DFT results

At the PBEsol level, WMo2Si6 (010) in Immm, orthorhombic (7.8 Å film) shows a specific surface energy of 2.65 J/m².
According to revPBE, rutile tungsten dioxide (100) (12.5 Å film) (remark: doubtful: it includes the strain energy of another functional's geometry) has a specific surface energy of 1.39 J/m².
At the PBE+D3(BJ) level, Bi2SeS2 in Pm, monoclinic shows a CBM effective mass of 0.18 mₑ.
According to r²SCAN, neutral Al_{i} in hcp aluminum (48-atom cell, from the pure elements) (remark: doubtful: it includes the strain energy of another functional's geometry) has a formation energy E_f of 2.83 eV.
At the rev-vdW-DF2 level, a freestanding sheet of 2H-tungsten ditelluride in P63/mmc, hexagonal (3 layers) shows a calculated Eg of 0.89 eV. As measured, WTe2 (6-layer polytype, Pmn21) has a band gap of 0.03 eV (film, doped, 2 layers, 10 K, ARPES).
According to PBE, neutral V_{In} (site 3 of 3) in In5AlSb6 in Pmm2, orthorhombic (24-atom cell, from the pure elements) (remark: doubtful: it includes the strain energy of another functional's geometry) has a formation energy E_f of 1.64 eV.
According to PBEsol+D3, the (10-10) surface of 4H-ZnS in P63mc (10.0 Å film) has an electron affinity of 3.81 eV. In experiments on ZnS (cubic, F-43m), the electron affinity is 3.9 eV (298 K).
At the PBE level, SrPtGe3 in I4mm, tetragonal shows a mean density of states in a window of roughly ±0.4 eV centred on EF of 0.321 states/eV per atom.
At the PW91 level, the (001) surface of fcc Fe in Fm-3m (5.2 Å film) (remark: not the ground state) shows an electron work function of 4.75 eV. As measured, Fe (γ, Fm-3m) has a work function of 4.31 eV (thermionic).
According to BLYP, neutral V_{Ag} in silver perrhenate in I41/a, tetragonal (48-atom cell, from the pure elements) (remark: doubtful: it includes the strain energy of another functional's geometry) has a formation energy E_f of 1.64 eV.
According to WC, lithium zinc phosphide (110) in F-43m, cubic (10.2 Å film) has a specific surface energy of 0.78 J/m².
At the PET-MAD-S 1.6 (machine-learned potential) level, YCI in C2/m, monoclinic (remark: doubtful: it includes the strain energy of another functional's geometry) shows a formation energy from the elements of -1.17 eV/atom.
According to AM05, zinc blende gallium phosphide has a volume of 20.5 Å3/atom. When it is measured, the volume is 20.24 Å³/atom (diffraction).
According to PBEsol, cubic scandium nitride (001) (4.5 Å film) has an electron affinity of 3.00 eV.
At the HSE06@PBE level, the (11-20) surface of LaYO3 in P3m1 (3.8 Å film) shows a calculated Eg of 4.30 eV.
According to PW91, half-Heusler HfNiSi (110) (8.1 Å film) (remark: doubtful: it includes the strain energy of another functional's geometry) has a specific surface energy of 2.45 J/m².